Computed values

| compound | space group | system | experiment | theory | remark | result |
|---|---|---|---|---|---|---|
| Ag3AuC4N4S4 | Pm | - | - | r²SCAN | doubtful | hole effective mass mh* harmonically averaged over directions 0.889 m_e |
| Cs2ScAlTe4 | C2 | +3% biaxial strain in the (001) plane, other dimensions held | - | r²SCAN | - | minimum optical phonon frequency ω_min at the Γ point (imaginary modes negative) 17.37 cm-1; mean clamped-ion dielectric constant 4.076; directionally averaged long-wavelength refractive index 2.019 |
| ZnMgO2 | I-42d, no. 122 | - | ZnMgO2 (alloy, P63mc): band gap = 4.5 eV (film) | TPSSh | - | computed energy gap 2.97 eV |
| In3Al3Sb2As4 | P3m1 | -3% biaxial strain in the (11-20) plane | - | HSE06 | - | mean atomic volume 26.7 Å^3/atom |
| CaCs2Cl4 | I4/mmm, no. 139 | - | - | r²SCAN | - | mean clamped-ion dielectric constant 2.463; directionally averaged long-wavelength refractive index 1.569; signed birefringence (nε − nω) 0.001 |
| Ba3SiSe4O | R3m, no. 160 | - | - | MACE-MPA-0 (machine-learned potential) | - | mean atomic volume 31.5 Å^3/atom |
| NiPtCo2 | I4/mmm, no. 139 | - | - | PET-OMat-S (machine-learned potential) | - | minimum optical phonon frequency ω_min at the Γ point (imaginary modes negative) 149.5 cm-1 |
| Al3Ga2P5 | I-4m2, no. 119 | external pressure of 3 GPa | - | PET-OMat-S (machine-learned potential) | - | minimum optical phonon frequency ω_min at the Γ point (imaginary modes negative) 86.93 cm-1 |